Calculated properties

DFT (r2SCAN) run on Mn5Fe2 (space group C2/c, no. 15) finished: ρ_calc = 6.88 g/cm3, energy relative to competing phases = 81 meV atom⁻¹, cohesion energy = 3.56 eV per atom, DOS at the Fermi level = 0.54 per eV per atom
hybrid DFT (HSE06) run on CaLa2ZrO6 (space group P2_1/c, no. 14) finished: E_f = -3.48 eV per atom
r²SCAN+rVV10 run on CaMgCl4 (space group I41/a) finished: ρ_calc = 2.41 g/cm3, energy relative to competing phases = 45 meV atom⁻¹, cohesion energy = 4.02 eV per atom
r²SCAN+U+rVV10 run on TlFe(CO3)(SeO3) (space group P1) finished: ρ_calc = 5.43 g/cm3, energy relative to competing phases = 15 meV atom⁻¹
DFT (r2SCAN) run on Co3Si (space group Fm-3m, no. 225) finished: cell volume per atom = 10.6 Å3/atom
DFT (r2SCAN) run on RuSi64 (space group P-43m, no. 215) finished: E_f = 0.02 eV per atom
DFT (r2SCAN) run on (01-12)-oriented LuHfC2 surface (space group R-3m, no. 166), slab: large finished: adsorption energy E_ads of H at the r2SCAN level = -1.36 eV, adsorption energy E_ads of Cl at the r2SCAN level = -3.44 eV, r2SCAN adsorption energy of H relative to that of Cl = 2.09 eV
DFT (PBEsol) run on hexagonal InGaO3 (space group P6_3/mmc, no. 194) finished: cell volume per atom = 11.6 Å3/atom; vs measured: volume = 11.42 Å³/atom (diffraction)
hybrid DFT (HSE06) run on Sr2LaAlO5 (space group Fmmm, no. 69) finished: magnetic moment = 0.00 μ_B/atom
r²SCAN+rVV10 run on CsRbSe2 (space group P-62m) finished: cell volume per atom = 41.2 Å3/atom
r²SCAN+rVV10 run on InGeAsO6 (space group P321, no. 150) finished: ρ_calc = 6.47 g/cm3, energy relative to competing phases = 30 meV atom⁻¹, cohesion energy = 4.72 eV per atom
r²SCAN+rVV10 run on (331)-oriented Ba2PbTiO6 surface (space group Fm-3m, no. 225) finished: specific surface energy = 1.26 J/m2